| Crystal | Space group | System | Functional | Remark | Calculated E_g^G₀W₀ [eV] | expt. |
|---|---|---|---|---|---|---|
| zinc telluride | - | - | G0W0 from r²SCAN | - | 2.62 | band gap 2.39 eV (2 K) |
| BeSnAsP | Cc | - | G0W0 from r²SCAN | - | 1.58 | - |
| BaGa2As2 | P2_1/c | - | G0W0 from r²SCAN | - | 1.87 | - |
| Mg5CdO6 | C2/m | - | G0W0 from r²SCAN | - | 5.68 | - |
| Sn3GeO8 | Immm | - | G0W0 from r²SCAN | - | 2.98 | - |
| Bi3InO6 | Cmc2_1 | - | G0W0 from r²SCAN | - | 3.31 | - |
| Mg4CdTe5 | P3m1 | - | G0W0 from r²SCAN | - | 3.00 | - |
| chalcopyrite MgSnAs2 | I-42d | - | G0W0 from r²SCAN | - | 1.36 | - |
| dicalcium aluminate | Ima2 | - | G0W0 from r²SCAN | - | 6.43 | - |
| NaBi5Ta4O18 | Cm | - | G0W0 from r²SCAN | - | 4.52 | - |
| KAlTe2 | I4/mcm | - | G0W0 from r²SCAN | - | 3.08 | - |
| double perovskite strontium magnesium tungstate | I4/m | - | G0W0 from r²SCAN | - | 5.08 | band gap 3.6 eV (powder, diffuse reflectance) |
| Ba2O(SeO4) | P2_1/c | - | G0W0 from r²SCAN | - | 4.41 | - |
| ScAl3N4 | Amm2 | - | G0W0 from r²SCAN | - | 4.57 | - |
| NaCaBr3 | R-3 | atoms: as cut | G0W0 from r²SCAN | - | 7.44 | - |
| Bi2TiO5 | Cmc21 | - | G0W0 from r²SCAN | - | 4.28 | - |
| Bi2AsS2 | P-1 | - | G0W0 from r²SCAN | - | 1.00 | - |
| BeSO4 | I-4 | - | G0W0 from r²SCAN | - | 11.17 | - |
| Mo2SeS3 | P3m1 | - | G0W0 from r²SCAN | - | 1.16 | Mo2SeS3 (alloy, P63/mmc): optical gap 1.79 eV (1 layer, photoluminescence) |
| TaOI2 | C2/m | - | G0W0 from r²SCAN | - | 1.81 | - |
| Bi4As2S3 | P-3m1 | - | G0W0 from r²SCAN | - | 0.88 | - |
| InGaAl2O6 | C2/m | - | G0W0 from r²SCAN | - | 5.19 | - |
| CaPdF4 | I4/mcm | - | G0W0 from r²SCAN | - | 4.91 | - |
| BaSr2Br6 | P-31m | - | G0W0 from r²SCAN | - | 7.27 | - |
| Ca5CdO6 | C2/m | - | G0W0 from r²SCAN | - | 5.32 | - |
| Al2Te2S | Pmmn | - | G0W0 from r²SCAN | - | 3.06 | - |
| Ga2SeS | P-3m1 | - | G0W0 from r²SCAN | - | 2.60 | - |
| Mg3WN4 | Pmn2_1 | - | G0W0 from r²SCAN | - | 5.24 | - |
| TlBaVO4 | Pnma | - | G0W0 from r²SCAN | - | 5.49 | - |
| dysprosium vanadate | I4_1/amd | atoms: as cut | G0W0 from r²SCAN | 4f levels left out | 5.21 | band gap 3.72 eV (powder, diffuse reflectance) |
| double perovskite Pb2MgTeO6 | Fm-3m | - | G0W0 from r²SCAN | - | 4.69 | - |
| NaSmSe2 | R-3m | - | G0W0 from r²SCAN | 4f levels left out | 3.28 | - |